DFT results

Calculations on hexagonal Hf4O2Pb [P63/mmc] with r2SCAN yield a volume per atom of 16.5 Å^3/atom. With PBEsol, we obtain for the (10-11) surface of AlNbTe2 [P-3m1] an E_surf of 0.10 J m⁻². Calculations on tetragonal Rh2Y3 [P4/mbm] with PBEsol yield a volume per atom of 22.1 Å^3/atom. Calculations on CsY2Te3 [P-6m2] with r2SCAN+rVV10 (remark: the magnetic order is undecided) yield a largest site-resolved magnetic moment of 0.06 μ_B, a volume magnetization μ0M of 0.02 T, a magnitude of the spin polarisation P at the Fermi energy of 21 % and an energy of the lowest non-ferromagnetic order relative to the ferromagnetic state of 2 meV per magnetic atom. With r2SCAN, we obtain for orthorhombic Be2N3P [Cmc21] a volume per atom of 7.8 Å^3/atom. With r2SCAN+U, we obtain for monoclinic CaMn3O6 [P21/c] a largest site-resolved magnetic moment of 3.32 μ_B, a volume magnetization μ0M of 0.00 T and an energy of the lowest non-ferromagnetic order relative to the ferromagnetic state of -13 meV per magnetic atom. With r2SCAN, we obtain for orthorhombic Cu2RbS2Se2V [Ama2] (elements: metals) (remark: another defect is cheaper) a minimum site-exchange energy of two unlike atoms of 2.30 eV. Calculations on orthorhombic NbPdTe5 [Cmcm] with r2SCAN+rVV10 yield a net magnetic moment μ of 0.00 μB per atom. With r2SCAN, we obtain for orthorhombic NbRuSi2 [Pnma] a formation energy per atom of -0.66 eV/atom. With r2SCAN, we obtain for Ag23Hg(AsO4)7(SO4) [C2] a net magnetic moment μ of 0.00 μB per atom. Calculations on the orthorhombic BaS4W(001) surface [Pnma] with r2SCAN+rVV10 yield an E_vac − E_VBM of 6.21 eV. Calculations on tetragonal LiMnO2 with r2SCAN+U yield a formation energy per atom of -2.16 eV/atom. Measurements on it find a formation enthalpy of -836.3 kJ/mol.